Calculated properties

PBEsol predicts that Nb2O5 (Pmmn) has an average volume per atom of 13.9 A^3/atom. Experimentally, Nb2O5 (C2/c) has a volume of 11.91 Å³/atom (diffraction).
PBE gives NbTiN2 (P-6) (lattice parameters set to NbRuN2 values) a density of states within about 0.4 eV of the Fermi energy of 0.412 states/eV per atom.
PBEsol gives InSbSe3 (R3m) (pressure: 2 GPa) an a-axis lattice constant of 4.001 Å, a unit-cell parameter c of 25.43 Å, a density ρ of 6.690 g/cm³, an average nearest-neighbor distance ⟨dNN⟩ of 2.756 Å, a shortest center-to-vertex distance in the Se coordination polyhedron of 2.717 Å and a maximum distance from Se to its first-shell neighbors of 2.981 Å. In the lab, InSbSe3 (α, orthorhombic) at ambient pressure shows a density of 6.11 g/cm³ (calculated from lattice parameters).
PBE gives Ir2B3 (C2/m) (uniaxially strained by -1.5% along [001]) a density of states within about 0.2 eV of the Fermi energy of 0.306 states/eV per atom.